Computed values

Task: estimate the WC result for rock-salt ZrC (Fm-3m).
Answer: Poisson's ratio (Hill average) 0.207, longitudinal speed of sound in a polycrystal 8.324 km/s, transverse speed of sound in a polycrystal 5.061 km/s and elastic Debye temperature 711.3 K
Experimentally, it has a Poisson's ratio of 0.19 (cubic), a longitudinal speed of sound of 8.24 km/s (298 K) and a Debye temperature of 649 K (NaCl type, calorimetric).

Task: estimate the PBE result for NiPt2Co (Pmmm).
Answer: Poisson's ratio (Hill average) 0.297, longitudinal speed of sound in a polycrystal 4.782 km/s, transverse speed of sound in a polycrystal 2.570 km/s and elastic Debye temperature 359.4 K

Q: What does LDA give for γ′-Co3Al?
A: The Poisson's ratio (Hill average) is 0.325, the longitudinal speed of sound in a polycrystal is 6.695 km/s, the transverse speed of sound in a polycrystal is 3.407 km/s and the elastic Debye temperature is 521.0 K.

Task: estimate the PBE result for Ba (Im-3m).
Answer: Poisson's ratio (Hill average) 0.230, longitudinal speed of sound in a polycrystal 2.138 km/s, transverse speed of sound in a polycrystal 1.266 km/s and elastic Debye temperature 104.8 K
Measurements on it find a Poisson's ratio of 0.28 (A2, 298 K), a longitudinal speed of sound of 2.16 km/s, a transverse speed of sound of 1.28 km/s and a Debye temperature of 111 K (calorimetric, low-temperature limit).

Task: estimate the r²SCAN result for rock-salt HfN (Fm-3m).
Answer: Poisson's ratio (Hill average) 0.258, longitudinal speed of sound in a polycrystal 6.096 km/s, transverse speed of sound in a polycrystal 3.484 km/s and elastic Debye temperature 510.9 K
As measured, HfN (Fm-3m) has a Poisson's ratio of 0.28 (sound velocity) and a Debye temperature of 421 K (B1, calorimetric, computed per mole of metal atoms, not per mole of all atoms, low-temperature specific heat).

Task: estimate the optB88-vdW result for metallic silver.
Answer: Poisson's ratio (Hill average) 0.364, longitudinal speed of sound in a polycrystal 3.584 km/s, transverse speed of sound in a polycrystal 1.656 km/s and elastic Debye temperature 211.9 K
In the lab, Ag (Fm-3m) shows a Poisson's ratio of 0.367 (isotropic), a longitudinal speed of sound of 3.65 km/s (isotropic), a transverse speed of sound of 1610 m/s (298 K) and a Debye temperature of 214 K (from elastic constants).

Q: What does LDA give for face-centered cubic scandium?
A: The Poisson's ratio (Hill average) is 0.300, the longitudinal speed of sound in a polycrystal is 5.335 km/s, the transverse speed of sound in a polycrystal is 2.851 km/s and the elastic Debye temperature is 336.8 K.
Measurements on Sc (P63/mmc) find a longitudinal speed of sound of 5.57 km/s (polycrystal, transducer transit time) and a transverse speed of sound of 3.07 km/s. Measurements on Sc (α, P63/mmc) find a Poisson's ratio of 0.279. Measurements on Sc (α, hcp, P63/mmc) find a Debye temperature of 345.3 K (at 0 K).

Task: estimate the PBE result for elemental ruthenium (Fm-3m).
Answer: Poisson's ratio (Hill average) 0.251, longitudinal speed of sound in a polycrystal 6.785 km/s, transverse speed of sound in a polycrystal 3.912 km/s and elastic Debye temperature 536.8 K
Measurements on Ru (hcp, P63/mmc) find a Poisson's ratio of 0.25, a longitudinal speed of sound of 6530 m/s, or 6.53 km/s (293 K) and a transverse speed of sound of 3.74 km/s. Measurements on Ru (hexagonal, P63/mmc) find a Debye temperature of 600 K (approximate).

Task: estimate the PBEsol result for NiCoFe2 (Pmmm).
Answer: Poisson's ratio (Hill average) 0.322, longitudinal speed of sound in a polycrystal 5.721 km/s, transverse speed of sound in a polycrystal 2.932 km/s and elastic Debye temperature 442.9 K

Q: What does PBEsol give for ordered Sn0.25Si0.5Ge0.25O2 (P1) (remark: doubtful: two programs disagree under PBEsol)?
A: The Poisson's ratio (Hill average) is -0.044, the longitudinal speed of sound in a polycrystal is 3.484 km/s, the transverse speed of sound in a polycrystal is 2.515 km/s and the elastic Debye temperature is 325.0 K.

Q: What does PBEsol give for germanium?
A: The Poisson's ratio (Hill average) is 0.213, the longitudinal speed of sound in a polycrystal is 4.979 km/s, the transverse speed of sound in a polycrystal is 3.006 km/s and the elastic Debye temperature is 348.6 K.
In experiments on it, the Poisson's ratio is 0.28, the longitudinal speed of sound is 5.41 km/s, the transverse speed of sound is 3.207 km/s (cubic, 0 K) and the Debye temperature is 362 K (value at 0 K).